We ran PBEsol on CdMgTiSe4 [I-4] and found that its mean electron effective mass is 0.59 m_e.
We ran vdW-DF3-opt2 on Ga3Al3Sb2PAs3 [No. 8] ([100] axis strained uniaxially by +3%) and found that its calculated smallest direct gap is 0.811 eV.
We ran r2SCAN+D3(BJ)-ATM on C6F4Cl2 [P21/c] and found that its static dielectric constant is 2.6.
When CClN [No. 59] (pressurized to 4.5 GPa) is calculated with LDA, the calculated smallest direct gap is 5.352 eV.
When CaCu2In [R-3m] is calculated with HSE06, the bulk modulus is 45 GPa.
We ran PBEsol on Sr3C [No. 67] and found that its density of states within about 0.2 eV of the Fermi level is 1.104 states/eV per atom.
We ran r2SCAN+rVV10 on Sc3Hf2TaRu6 [Cmmm] and found that its volume is 16.2 Å³/atom.
We ran r2SCAN on TiVO4 [No. 119] (-0.75% biaxial strain parallel to (001)) and found that its density of states within about 0.2 eV of the Fermi level is 0.535 states/eV per atom, its spin polarisation near the Fermi level is 99.98 %, its largest spin moment on one atom is 1.048 μB, its energy relative to the unstrained cell is 1.278 meV/atom and its mean in-plane stress, positive in tension is -2.260 GPa.
Experimentally, PuS (Fm-3m) has a volume of 21.14 Å³/atom (diffraction). We ran SevenNet-0 (machine-learned potential) on plutonium monosulphide [No. 194] (starting from the NiAs-type structure) (remark: doubtful: it relaxed to a cell whose proportions differ from the given one's by over 8%) and found that its volume is 22.5 Å³/atom.
When C16H12Se2 [No. 4] is calculated with r2SCAN+D3(BJ)-ATM, the hole mass (harmonic mean over directions) is 3.719 m_e.
We ran HSE06 on IrSn4 [P3121] and found that its density of states within about 0.4 eV of the Fermi level is 0.191 states/eV per atom.
We ran PBEsol on CsRbAg6Te4 [No. 12] ([001] axis strained uniaxially by -0.8%) and found that its mean electron effective mass is 0.65 m_e.
We ran PBEsol on HfCr2N [No. 8] (remark: doubtful) and found that its net magnetic moment is 0.10 μB/atom.
When A15 Nb3Pt is calculated with PBEsol, the bulk modulus is 225 GPa.
We ran PBEsol on VTiTaGe3 [No. 44] (pressurized to 10 GPa) and found that its density of states within about 0.2 eV of the Fermi level is 0.737 states/eV per atom.
When Zn2Si2PSb2As [C2] (+3% biaxial strain in the (001) plane) is calculated with PBEsol, the energy relative to the unstrained cell is 15.28 meV/atom and the mean in-plane stress, positive in tension is 3.419 GPa.
When Co4Al3Ge [No. 47] ([001] axis strained uniaxially by -2%) is calculated with WC, the volume is 11.4 Å³/atom.
We ran PBE0 on CsK3S2 [Ibam] and found that its calculated band gap is 3.78 eV.
Measurements on Cu5Si (cubic, P4332) find a density of 7.9 g/cm³. When pentacopper silicide [No. 12] is calculated with r2SCAN, the lattice constant a is 8.006 Å, the lattice constant b is 3.663 Å, the lattice constant c is 5.032 Å, the density is 8.264 g/cm³, the mean distance to the nearest neighbour is 2.484 Å and the β of the conventional cell is 109.7 °.
When B19 MoRh [Pmma] (-2.4% uniaxial strain along [100]) is calculated with v2-sregTM, the density of states within about 0.2 eV of the Fermi level is 0.837 states/eV per atom and the mean Fermi velocity is 4.758 10⁵ m/s.
We ran r2SCAN+SOC on Sn3Ge2Si7 [No. 156] (-1% biaxial strain parallel to (11-20)) and found that its volume is 23.6 Å³/atom.
When LaMnGe [No. 59] (↑↑↓↓) is calculated with r2SCAN+SOC, the net magnetic moment is 0.00 μB/atom.
When FeSeO [No. 14] is calculated with r2SCAN, the formation energy is -0.53 eV/atom.
We ran PET-OMAD-S+D3(BJ) (machine-learned potential) on ordered Al0.5Ga0.5S [No. 8] and found that its lowest optical phonon at the zone centre (negative if imaginary) is 65.93 cm⁻¹.
We ran r2SCAN+D3(BJ) on C6H4BCl3N2Te [C2/m] and found that its mean distance from the Te site to its 2 nearest neighbours is 2.016 Å.
When Ca2Al2S5 [No. 164] is calculated with HSE06+D3, the bulk modulus is 36 GPa.
When PbSnBeSe3 [No. 107] is calculated with PET-OMAD-S (machine-learned potential) (remark: without LO-TO splitting), the highest zone-center phonon frequency is 592 cm-1.
When CaV2O6 (C2/m) is measured, the formation enthalpy is -2329.3 kJ/mol, or -2.6824 eV/atom (single crystal, 298 K). When CaV2O6 [P-31m] is calculated with PBEsol, the formation energy is -2.60 eV/atom.
When MoReTe4 [No. 187] is calculated with PBEsol+SOC, the net magnetic moment is 0.00 μB/atom.
We ran HSE06 on PbSn2Be2Te5 [No. 107] and found that its calculated band gap is 0.30 eV.
We ran BEEF-vdW on ScMnAl [No. 74] and found that its density of states within about 0.2 eV of the Fermi level is 0.922 states/eV per atom and its largest spin moment on one atom is 2.042 μB.
We ran GW (G0W0 from r2SCAN) on HP1-silicon(IV) sulfide and found that its calculated band gap is 5.04 eV.